First-principles data

Formula & Symmetry & experimental value & Method & Result \\
\hline
KNaCeTeO6 & R3 & - & HSE06 & calculated E$_g$^dir 3.97 eV \\
silver gold selenide Ag$_3$AuSe$_2$ & No. 67 & Ag3AuSe2 (I4132): band gap = 0.9 eV (powder, diffuse reflectance); Ag3AuSe2 (fischesserite, I4132): density = 9.05 g/cm³ (calculated from X-ray cell) & HSE06 & calculated E$_g$^dir 1.58 eV; ρ 6.76 g/cm^3; decomposition energy (negative if stable) 11 meV per atom \\
RbLiBr2 & Cmc21 & - & HSE06 & calculated E$_g$^dir 5.57 eV \\
PbGe2O5 & C2/c & - & HSE06 & calculated E$_g$^dir 3.69 eV \\
Cd$_2$Ca$_2$P$_2$Te & No. 166 & - & HSE06 & calculated E$_g$^dir 1.81 eV \\
Ba$_2$KSbO & No. 123 & - & r²SCAN+rVV10 & calculated E$_g$^dir 0.60 eV \\
NbBaO$_2$N & No. 99 & - & HSE06 & calculated E$_g$^dir 2.80 eV \\
As$_3$Se$_4$I & No. 160 & - & PBE+D3 & calculated E$_g$^dir 0.46 eV \\
Sn$_2$NBr & No. 15 & - & HSE06 & calculated E$_g$^dir 1.86 eV \\
yttrium zirconium oxide Y$_2$Zr$_3$O$_9$ & No. 1 & - & r2SCAN & calculated E$_g$^dir 4.74 eV \\
Mg2TaN3 & C2/m & - & HSE06 & calculated E$_g$^dir 2.54 eV \\
NH$_4$Cl$_3$ & No. 111 & - & HSE06 & calculated E$_g$^dir 3.14 eV \\